Calculated properties

DFT-PBEsol predicts that ordered Si0.875Ge0.125 [P-43m, No. 215] has a volume per atom of 20.4 Å³/atom.

vdW-DF2 predicts that Sn2GeSi [P-4m2] has a volume per atom of 32.3 Å³/atom.

rev-vdW-DF2 gives Sn2Ge2Se3Te [Pm] a volume per atom of 26.9 Å³/atom.

As measured, RhGe (Pnma) has a volume of 15.01 Å³/atom (diffraction). DFT-PBE gives RhGe [Pnma, No. 62] a volume per atom of 15.5 Å³/atom.

PET-OMAD-S+D3(BJ) (machine-learned potential) predicts that AlBN2 [P-3m1] (at 3 GPa) has a volume per atom of 11.1 Å³/atom.

DFT-PBEsol predicts that ordered ZnS0.5Te0.5 [P3m1, No. 156] has a volume per atom of 23.5 Å³/atom.

DFT-PBEsol predicts that Hf3Ru3As2P [P-6] (+1.5% biaxial strain in the (11-20) plane) has a volume per atom of 15.8 Å³/atom.

DFT (LDA) predicts that Zn2SiGeN4 [Pc, No. 7] has a volume per atom of 10.5 Å³/atom.

DFT-PBE predicts that Lu4PdGe8 [Pmm2, No. 25] has a volume per atom of 20.2 Å³/atom.

DFT-PBEsol predicts that Mn2Co4GaGe [R-3m, No. 166] has a volume per atom of 11.2 Å³/atom.

PET-OMat-S (machine-learned potential) predicts that Fe2WMoO8 [P2, No. 3] (under biaxial strain of -1.6% in the (010) plane) has a volume per atom of 11.5 Å³/atom.

DFT-PBE gives NiPt [Pm-3m] a volume per atom of 13.3 Å³/atom.

PBE+U predicts that EuIr6Ge4 [P-6m2, No. 187] has a volume per atom of 16.3 Å³/atom.

PBE+D3(BJ) predicts that WMoTa2S8 [P3m1, No. 156] (pressure: 1 GPa) has a volume per atom of 17.7 Å³/atom.

DFT-PBEsol gives Nb5Al2C3 [R-3m, No. 166] a volume per atom of 13.6 Å³/atom.

In the lab, BN (P63/mmc) shows a volume of 9.04 Å³/atom (diffraction). GFN1-xTB (tight binding) predicts that hexagonal BN has a volume per atom of 9.2 Å³/atom.

SevenNet-l3i5 (machine-learned potential) predicts that LaAlSe3 [P63/mmc] has a volume per atom of 28.2 Å³/atom.

DFT-PBE predicts that MnFePd [I4mm, No. 107] has a volume per atom of 13.1 Å³/atom.

In the lab, unstrained LaAlO3 (Pm-3m) shows a volume of 11.11 Å³/atom (diffraction). PET-OMAD-S (machine-learned potential) gives cubic LaAlO3 [Pm-3m, No. 221] (under biaxial strain of +1% in the (111) plane) a volume per atom of 11.1 Å³/atom.

As measured, unstrained LiNbO3 (R-3c) has a volume of 10.29 Å³/atom (diffraction). DFT-PBEsol gives paraelectric LiNbO3 (under biaxial strain of -3% in the (0001) plane) a volume per atom of 10.2 Å³/atom.

Measurements on unstrained SrAu5 (P6/mmm) find a volume of 21.10 Å³/atom (diffraction). PET-OMat-S (machine-learned potential) predicts that SrAu5 [P6/mmm, No. 191] (uniaxial strain ∥ [0001]: +0.75%) has a volume per atom of 21.9 Å³/atom.

DFT-PBE gives GaAlN2 [P3m1] (-1% biaxial strain in the (0001) plane) a volume per atom of 11.0 Å³/atom.

DFT (r2SCAN) gives Be2Si [Fm-3m] (+1% biaxial strain in the (001) plane) a volume per atom of 12.4 Å³/atom.

GFN1-xTB (tight binding) gives Ge2Sn [P3m1, No. 156] (under biaxial strain of -2.25% in the (0001) plane) a volume per atom of 26.2 Å³/atom.

In the lab, C (R-3m) shows a volume of 8.74 Å³/atom (diffraction). DFT (LDA) predicts that 3R graphite (C) (R-3m (form 1) before relaxation) has a volume per atom of 8.3 Å³/atom.

DFT (LDA) gives MoGaAs [I4mm] a volume per atom of 14.6 Å³/atom.

As measured, ScN (Fm-3m) has a volume of 11.46 Å³/atom (diffraction). r²SCAN+rVV10 predicts that h-ScN [P63/mmc] has a volume per atom of 13.4 Å³/atom.

DFT-PBEsol gives ZrSiC2 [P63mc] (-2% biaxial strain in the (10-10) plane) a volume per atom of 12.9 Å³/atom.

DFT (r2SCAN) predicts that Ti2SiN [R-3m, No. 166] (under biaxial strain of +1.5% in the (11-20) plane) has a volume per atom of 12.8 Å³/atom.

rev-vdW-DF2 gives Mo2SSe2Te [P3m1, No. 156] (under biaxial strain of +1.5% in the (0001) plane) a volume per atom of 21.3 Å³/atom.

GFN1-xTB (tight binding) predicts that ordered PbSe0.5Te0.5 [R-3m, No. 166] (pressure: 1 GPa) has a volume per atom of 27.6 Å³/atom.

Stillinger-Weber (force field) gives Cd2HgSTe2 [Imm2, No. 44] a volume per atom of 30.7 Å³/atom.